DFT results

| Crystal | Space group | Case | experiment | Functional | Result |
|---|---|---|---|---|---|
| SbAsSe3 | R3m | - | - | evGW0 | computed energy band gap 0.67 eV |
| CuAgSr2O4 | C2/m | - | - | r2SCAN+U with independent particles and r2SCAN+U's gap, at long wavelengths | long-wavelength birefringence in the independent-particle approximation 2.630; index of refraction n(λ → ∞) at the independent-particle level 3.21 |
| alpha-bismuth ferrite | - | - | - | r2SCAN+U | formation energy per atom -1.53 eV/atom |
| Cd3Li2GeTe3Se2S | P1 | - | - | r2SCAN+rVV10 | modulus of rigidity (G) 16 GPa; Young modulus 43 GPa |
| YZrTiN3 | P3m1 | (01-12) surface | - | PBEsol | specific surface energy 1.35 J m-2 |
| calcium metaborate | C2/c | - | - | r2SCAN | modulus of rigidity (G) 41 GPa; Young modulus 105 GPa |
| Ni2ZnO4 | I41/a | - | - | r2SCAN+U | ρ 5.95 g cm⁻³; energy above the convex hull of competing phases -20 meV per atom |
| Hf4C3Cl2 | P-3m1 | - | - | r2SCAN+D4 | cell volume per atom 15.5 Å3/atom |
| MoAlO3 | P63/mmc | - | - | r2SCAN+U | formation energy per atom -2.65 eV/atom |
| BiYCs3Sb | Pbcm | - | - | r2SCAN | modulus of rigidity (G) 6 GPa; Young modulus 14 GPa |
| Ca3BSb | Pm-3m | - | - | r2SCAN | modulus of rigidity (G) 13 GPa; Young modulus 35 GPa |
| ZnRb4P2 | R-3m | - | - | G₀W₀@r2SCAN | electron complexity factor (G0W0) 1; minimum eigenvalue of the G0W0 electron effective mass tensor 0.28 m_0; largest principal electron effective mass (G₀W₀) 0.31 m_0; assured G₀W₀ conduction-band complexity factor 1; assured conduction-band density of states effective mass in the G0W0 approximation 0.29 m_0 |
| CdCuAgSiSe4 | I-4 | - | - | HSE06 | formation energy per atom -0.50 eV/atom |
| ditantalum nitride | P-3m1 | spin-orbit: if heavy | - | the Boltzmann equation for a metal (r2SCAN, scaled by Ziman's formula, with PBEsol's spin-orbit correction) | ρph(77 K) from Ziman's formula (r2SCAN, with any SOC correction) 2.87 micro-ohm cm |
| La3KSe4 | R-3m | - | - | r2SCAN+rVV10 | ρ 5.36 g cm⁻³; energy above the convex hull of competing phases 12 meV per atom; cohesive energy (E_coh) 5.21 eV/atom; Fermi-level density of states 0.39 per eV per atom |
| calcium peroxide | I4/mmm | - | - | HSE06 | computed min. direct gap 5.00 eV |
| HfNb4Mo | P4/mmm | (101) surface | - | PBEsol | E_vac − EF 3.73 eV |
| Be2PCl | Cc | - | - | r2SCAN | cell volume per atom 18.2 Å3/atom |
| Zr4O5N2 | I4cm | - | - | a fit to the RPA's screening (on r2SCAN's bands) | range-separation parameter μ 1.43 Å⁻¹ |
| CaSn2O5 | Cmcm | - | - | G₀W₀@r2SCAN (with r2SCAN's spin-orbit coupling added) | computed Eg^dir (G0W0+SOC) 3.90 eV; computed ΔEg (direct minus fundamental, SOC-corrected G0W0) 0.06 eV |
| perovskite KTO | - | temperature: 300 | thermal conductivity 13.1 W/(m K) (300 K) | HSE06 | highest principal lattice thermal conductivity at 300 K from the Peierls–Boltzmann equation with the HSE06 hybrid functional 6.57 W m-1 K-1; HSE06-BTE average κ_lat at 300 K with no isotope scattering 6.60 W m-1 K-1; four-phonon scattering fraction for heat-carrying phonons at 300 K (BTE, HSE06) 31.9 %; thermal-conductivity-weighted median phonon mean free path at 300 K from HSE06 BTE calculations 3.5 nm; lattice thermal conductivity along the a axis at 300 K from the Boltzmann transport equation with HSE06 6.57 W m-1 K-1; κph,b (300 K, HSE06 BTE) 6.57 W m-1 K-1 |
| TiNb | Cmmm | - | - | r2SCAN, from the Fermi surface | mean plasma frequency 6.50 eV |
| Pt2Te3 | R-3m | - | - | r2SCAN+D4 | modulus of rigidity (G) 35 GPa; Young modulus 89 GPa |
| Zn2HgSe3 | Imm2 | - | - | r2SCAN | net magnetic moment μ 0.00 μB/atom |